Rb4TiPtBr12 (P-3m1), +1.6% biaxial strain in the (0001) plane / PBEsol / conduction-band effective mass 0.83 mₑ
indium niobium carbide InNbC2 (#186), -4.5% (0001) biaxial strain / PBEsol (remark: doubtful) / conduction-band effective mass 0.34 mₑ
GeSi11 (#8), +3.6% biaxial (001) strain at constant perpendicular cell length / PBEsol / conduction-band effective mass 0.28 mₑ
Cs4P3Br3 (#8) / PBE (remark: doubtful) / conduction-band effective mass 1.59 mₑ
β-bismuth(I) iodide, +1.5% [100] uniaxial strain / LDA / conduction-band effective mass 0.17 mₑ [experiment: BiI (C2/m): electron mass = 0.15 m_e (2.6e+18 carriers per cm³, in the basal plane, Shubnikov-de Haas cyclotron mass)]
gallium aluminum oxide Ga3AlO6 (#155) / PBEsol / conduction-band effective mass 0.27 mₑ
tetragonal potassium chlorostannate, uniaxially strained by +3% along [001], zero transverse strain / r²SCAN / conduction-band effective mass 0.69 mₑ
Cd2TeSe (#8), -3% [010] uniaxial strain / r2SCAN+D3(BJ) / conduction-band effective mass 0.09 mₑ
Hf2GeSiO8 (Cmm2), +5.4% shear strain between [001] and [100] / GLLB-SC / conduction-band effective mass 0.59 mₑ
Mg3H4O5 (#164) / r2SCAN+D3(BJ) / conduction-band effective mass 0.45 mₑ
MoSe2, sheet / GFN1-xTB (tight binding) / conduction-band effective mass 0.59 mₑ
Ga5AlN6 (P31m), +2% uniaxial strain along [11-20] / LDA / conduction-band effective mass 0.18 mₑ
barium scandium tantalum oxide Ba2ScTaO6 (#25), +1.5% [100] uniaxial strain / rSCAN / conduction-band effective mass 0.56 mₑ
KSrCO3F (#187), -1% (0001) biaxial strain / PBE / conduction-band effective mass 0.61 mₑ
Al4Te2SeS (#156) / PBE+D3(BJ) / conduction-band effective mass 0.60 mₑ
In2B3N5 (#42), under 0.5 GPa pressure / SCAN (remark: doubtful) / conduction-band effective mass 0.50 mₑ
cesium silver titanium sulfide Cs2Ag2TiS4 (#132) / LDA / conduction-band effective mass 0.75 mₑ
lead zirconium oxide Pb3Zr2O7 (#139) / PBE / conduction-band effective mass 0.39 mₑ
yttrium aluminum nitride YAlN2 (#123) / LDA (remark: doubtful) / conduction-band effective mass 0.10 mₑ
39R-carborundum, uniaxially strained by +2.25% along [0001], zero transverse strain / PBEsol / conduction-band effective mass 0.49 mₑ [experiment: unstrained SiC (alpha, wurtzite, P63mc): electron mass = 0.6 m_e (300 K)]
hafnium zirconium titanium oxide Hf2ZrTiO8 (#35), -3% [100] uniaxial strain / MS2 (remark: doubtful) / conduction-band effective mass 1.57 mₑ
BaCaSn2O6 (P4mm) / PBE / conduction-band effective mass 0.17 mₑ
Mg4SnGeSi2N8 (#1), +2% [001] uniaxial strain / PBEsol / conduction-band effective mass 0.29 mₑ
phosphorus(III) iodide (PI3) (#148) / GLLB-SC / conduction-band effective mass 0.79 mₑ